Calculated properties

## AuI$_{4}$O$_{12}$Rb [P1], $\mathrm{V_{O}}^{×}$ (site 3 of 6), 36-atom cell
PBEsol results
remark: doubtful: it relaxed to a cell whose proportions differ from the given one's by over 8%
computed width of the largest electronic gap close to E$_{F}$: 1.626 eV
computed HOMO-LUMO gap: 1.626 eV
observed: undoped AuI4O12Rb (C2): band gap 2.5 eV

## FeNa$_{2}$O$_{4}$Tl [P2/m], $\mathrm{V_{O}}^{×}$ (6-fold site), 32-atom cell, from the pure elements
HSE06 results
formation enthalpy: 2.5 eV

## HgLaPdRh$_{3}$ [R3m]
MACE-MPA-0 (machine-learned potential) results
E$_{f}$: -0.4 eV atom⁻¹

## ScZr2N3 [P-3m1], (10-10) surface, 8.3 Å film
TM results
N(E) within ~0.2 eV of E$_{F}$: 0.430 states/eV per atom

## C$_{2}$Mo$_{5}$N$_{6}$Ta$_{6}$V [Cm], close pair
rMS-RPBEl results
remark: doubtful: it includes the strain energy of another functional's geometry
defect pairing energy (negative when pairing is favourable): -0.765 eV

## Heusler FeCo2Ge [Fm-3m], Cr substituting for Fe, 1 in 8
PET-OMat-S (machine-learned potential) results
energy of substitution: 0.2 eV

## Ca3MgIn4 [P4/mmm], (110) surface, 7.9 Å film
r2SCAN results
remark: doubtful: the cell's symmetry or starting geometry may have kept it from a lower structure
workfunction: 3.5 eV

## CsFeH$_{6}$MgRb [P3m1]
LDA results
G$_{H}$: 14.22 GPa
VRH-averaged elastic modulus E: 35.89 GPa
highest phonon frequency at q = 0 for the cell used in the calculation: 1685 cm⁻¹
alloy formation enthalpy from the P$\bar{3}$m1 parent compounds Rb$_{2}$MgFeH$_{6}$ and Cs$_{2}$MgFeH$_{6}$: 2.225 meV per atom
Hill-averaged Poisson ratio: 0.262
aggregate compressional wave velocity V$_{P}$: 3.551 km s⁻¹

## UTcC2 [Pnma], N substituting for C (next to 2 Tc and 4 U), 6.25% N
r2SCAN+SOC results
N(E) within ~0.4 eV of E$_{F}$: 1.147 states/eV per atom

## Co$_{3}$FeNi$_{3}$ [R3m]
MACE-MPA-0 (machine-learned potential) results
atomic volume: 11 Å3/atom

## NbRh3 [Pm-3m], (311) surface, 3.5 Å film
PBEsol results
N(E) within ~0.2 eV of E$_{F}$: 1.510 states/eV per atom

## BC$_{2}$F$_{2}$LiO$_{4}$ [Cmcm]
B3PW91 results
computed width of the largest electronic gap close to E$_{F}$: 5.982 eV
computed HOMO-LUMO gap: 5.982 eV

## P$_{3}$Rh$_{4}$Sr [P4/mmm]
r2SCAN results
unit cell dimension a: 3.919 Å
unit-cell edge length c: 8.667 Å

## Ge$_{4}$N$_{3}$Sc$_{10}$ [I4/mmm], $\mathrm{V_{N}}^{×}$ (site 1 of 2), 34-atom cell
r2SCAN+D3(BJ) results
N(E) within ~0.4 eV of E$_{F}$: 0.674 states/eV per atom

## gamma-AlTi [P4/mmm]
PBEsol+DMFT results
largest long-lived d-shell local moment in the paramagnetic state: 0.306 Bohr magnetons
instantaneous d-shell moment (maximum over sites): 1.658 Bohr magnetons

## SrGa6 [P4/nbm], (101) surface, 9.5 Å film
HSE06 results
remark: doubtful: it includes the strain energy of another functional's geometry
surface energy σ: 0.8 J/m2